Task: estimate the LDA result for Ge<sub>7</sub>Si<sub>5</sub> (space group P3m1, No. 156) (remark: doubtful: it includes the strain energy of another functional's geometry).
Answer: formation energy from the elements 0.03 eV per atom

Task: estimate the HSE result for Be<sub>3</sub>ZnS<sub>2</sub>Se<sub>2</sub> (space group R3m, No. 160).
Answer: calculated E<sub>g</sub> (direct) 3.866 eV

Task: estimate the GGA-PBEsol result for neutral V<sub>Ge</sub> (site 4 of 5) in ordered Si<sub>0.5</sub>Ge<sub>2.5</sub>N<sub>4</sub> (space group Pm, No. 6) (supercell of 28 atoms).
Answer: calculated widest DOS gap near the Fermi level E<sub>F</sub> 1.788 eV and calculated E<sub>gap</sub> (HOMO-LUMO) 0.000 eV

Q: What does HSE06@PBE give for ordered Mg<sub>0.25</sub>Zn<sub>0.75</sub>O (space group P3m1, No. 156)?
A: The calculated E<sub>g</sub> (direct) is 3.009 eV.
When Mg0.25Zn0.75O (alloy, wurtzite, P63mc) is measured, the band gap is 3.8 eV (film, 300 K, optical absorption).

Q: What does HSE06@PBE give for the Al<sub>6</sub>SbP<sub>2</sub>As<sub>3</sub>(10-10) surface (space group P31m, No. 157) (thickness t = 18.1 Å)?
A: The calculated electronic band gap is 2.10 eV.

Task: estimate the vdW-DF-cx result for the Ga<sub>2</sub>NP(11-20) surface (space group R3m, No. 160) (thickness t = 5.3 Å) (remark: doubtful: it includes the strain energy of another functional's geometry).
Answer: surface energy per unit area 0.93 J/m²

Q: What does GGA-PBEsol give for barringerite (Fe<sub>2</sub>P)?
A: The largest local spin magnetic moment μ<sub>spin</sub> is 2.062 μB.
When Fe2P (P-62m) is measured, the ordered moment is 1.7 μB (single crystal, for Fe, 77 K, polarized neutron diffraction at liquid-nitrogen temperature).

Task: estimate the PET-OMAD-S (machine-learned potential) result for the (100) surface of rutile WO2 (space group P42/mnm) (10.0 Å film).
Answer: surface energy per unit area 1.65 J/m²

Task: estimate the GGA-PBEsol result for Li<sub>2</sub>TeO<sub>4</sub> (space group Cmcm, No. 63).
Answer: V/N 11.9 Å³ per atom
As measured, Li2TeO4 (P4122) has a volume of 10.82 Å³/atom (diffraction).

Task: estimate the PET-OMAD-S (machine-learned potential) result for the (100) surface of orthorhombic OsB2 (space group Pmmn) (8.6 Å film).
Answer: surface energy per unit area 2.72 J/m²

Q: What does r²SCAN+D3(BJ) give for vanadium at the molybdenum position in NbMoSe<sub>4</sub> (space group P-6m2, No. 187) (site fraction 1/4) (remark: doubtful: the cells may differ in a second way, such as a distortion that only some of them made, so their differences needn't come from the stated change)?
A: The energy of substitution is 0.06 eV.

Task: estimate the GGA-PBEsol result for Rh<sub>3</sub>Co<sub>2</sub>Ru<sub>7</sub> (space group P-62m, No. 189).
Answer: formation energy from the elements 0.06 eV per atom